{"formula": "cubic TiRu2Si", "sg": "Fm-3m", "xc": "MS-B86bl", "calculated band-gap energy [eV]": 0.23, "measured": "band gap 0.24 eV (polycrystal)"}